DFT results

CaGaNO (No. 29); r²SCAN; volume per atom: 14.0 Å^3/atom
Mg4In3Ge (No. 123); MS1 (remark: doubtful); DOS within ~0.2 eV of E_F: 0.379 states/eV per atom
Ba2RuHgN (P4/mmm); HSE; lowest optical-branch frequency at the BZ center (negative for an imaginary mode): 21.39 cm^-1
Rh2Ag (No. 164); vdW-DF2 (remark: doubtful: it includes the strain energy of another functional's geometry); formation energy per atom: 0.34 eV/atom
Heusler Co2MnGa, ε_[110] = -1.6%, uniaxial; r²SCAN; DOS within ~0.2 eV of E_F: 0.570 states/eV per atom; ⟨v_F⟩: 2.295 10⁵ m/s; spin polarization ratio near the Fermi energy: 30.53 %; largest single-site spin moment (m_max): 2.829 μB [experiment: unstrained Co2MnGa (L21, Fm-3m): ordered moment 3 μB (for Mn)]
ε-Bi2O3 (Pccn); GGA-PBEsol; calculated lowest direct bandgap: 2.239 eV [experiment: Bi2O3 (β, tetragonal, P-421c): band gap 2.58 eV]
SnHg2STe2 (No. 156); SG4; lowest optical-branch frequency at the BZ center (negative for an imaginary mode): 22.94 cm^-1
SnP2O6F2 (No. 147); r2SCAN+D3(BJ); average electron effective mass: 0.74 mₑ
NiPt (No. 10), under uniaxial strain of +3% in the [001] direction, other dimensions fixed; vdW-DF2; magnetic moment: 0.46 μB/atom [experiment: unstrained Ni0.5Pt0.5 (alloy, Fm-3m): saturation moment per atom 0.22 μB (average moment per atom)]
TiAu4 (No. 87), biaxial ε_∥ = -1%, (001) plane; r²SCAN (remark: doubtful: the average over energy may be far from the value at the Fermi level itself, and can even change the other way); DOS within ~0.2 eV of E_F: 0.635 states/eV per atom
Hg4SSe2Te (No. 160), biaxially strained by +1.5% in the (10-10) plane, cell otherwise fixed; r²SCAN; calculated band gap: 0.00 eV
ZrMnNi6 (No. 123); PBEsol+SOC; DOS within ~0.2 eV of E_F: 0.858 states/eV per atom; largest single-site spin moment (m_max): 3.329 μB; largest single-atom μ_orb (magnitude): 0.015 μB
Mg2TaN3 (C2/c), -1.5% uniaxial strain along [010]; HSE; longest N bond length in the first coordination shell: 2.233 angstrom; average lateral strain: 0.518 %
MnCo2Zn3 (No. 65), biaxial ε_∥ = +0.5%, (001) plane; r²SCAN; magnetic moment: 1.03 μB/atom
NbPd2 (Immm), +3% uniaxial strain along [100]; GGA-PBEsol; DOS within ~0.2 eV of E_F: 0.622 states/eV per atom; ⟨v_F⟩: 5.026 10⁵ m/s; elastic strain energy: 6.793 meV/atom; uniaxial stress (+ tensile, − compressive): 4.150 GPa
AgPtAu6 (I4/mmm), +2.25% biaxial strain in the (110) plane; r²SCAN; volume per atom: 17.4 Å^3/atom
Ba2InSnAs (No. 11); MACE-MPA-0 (machine-learned potential) (remark: without LO-TO splitting); maximum zone-center phonon frequency (no LO-TO splitting): 163 cm^-1
W3FeCo4 (I4/mmm); GGA-PBEsol; ρ: 14.46 g/cm³; average nearest-neighbor distance ⟨d_NN⟩: 2.540 angstrom; lattice parameter a: 3.676 angstrom; cell length c: 14.32 angstrom; average W-site bond length (12 nearest neighbors): 2.587 angstrom
Ni5Si3 (No. 65); GGA-PBEsol; formation energy per atom: -0.57 eV/atom
CuS (No. 156); TM; DOS within ~0.4 eV of E_F: 0.802 states/eV per atom
In4CaBi2 (No. 12); GGA-PBEsol; formation energy per atom: -0.18 eV/atom
CuCr2S4 (No. 141), biaxial ε_∥ = +2%, (001) plane; optB88-vdW; magnetic moment: 0.72 μB/atom [experiment: unstrained CuCr2S4 (spinel, Fd-3m): saturation moment per atom 0.654 μB (4 K)]
MgPd6Al (P4/mmm); PET-OMAD-S (machine-learned potential) (remark: without LO-TO splitting); maximum zone-center phonon frequency (no LO-TO splitting): 255 cm^-1
ordered Cd0.75Hg0.25S (No. 160), biaxial ε_∥ = +1%, (11-20) plane; Stillinger-Weber (force field); volume per atom: 25.2 Å^3/atom